First-principles data

According to MACE-MPA-0 (machine-learned potential), monoclinic FeCo2Ni2Pd3 (space group No. 6) has a K0 of 175 GPa.

According to PET-OMat-S+D3(BJ) (machine-learned potential), trigonal InGaAl4P6 (space group No. 156) has a K0 of 82 GPa.

Measurements on BaFeO3 (Pm-3m) find a bulk modulus of 120 GPa (powder X-ray diffraction in a diamond-anvil cell to 50 GPa). At the DFT (LDA) level, cubic BaFeO3 (space group No. 221) shows a K0 of 182 GPa.

At the SevenNet-0 (machine-learned potential) level, orthorhombic Cs2Pb2ICl3Br2 (space group No. 69) shows a K0 of 20 GPa.

According to SevenNet-0 (machine-learned potential), monoclinic TlInP2S7 (space group No. 5) has a K0 of 7 GPa.

At the MACE-MPA-0 (machine-learned potential) level, orthorhombic Ni2InSb (space group No. 31) shows a K0 of 93 GPa.

According to DFT-r2SCAN, orthorhombic InGaAlP3 (space group No. 44) has a K0 of 81 GPa.

According to PET-OMat-S+D3(BJ) (machine-learned potential), SnSi2Ge3N8 (space group Pm) has a K0 of 159 GPa.